δ′-NbN in P63/mmc by GGA-PBEsol → volume 10.6 Å³ per atom [expt.: volume 10.55 Å³/atom (diffraction)]
Ti2IrPdCu2Al2 in P-4m2, lithium replacing palladium, sublattice concentration 1/4 by GGA-PBEsol → substitution energy E_sub 1.87 eV